Computed values

Ca4Li7Al [P2/m] by SevenNet-0 (machine-learned potential) -> V/N 26.5 Å³/atom
AgAlTe2 [I-42d] by PBE -> V/N 31.4 Å³/atom [expt.: volume = 29.31 Å³/atom (diffraction)]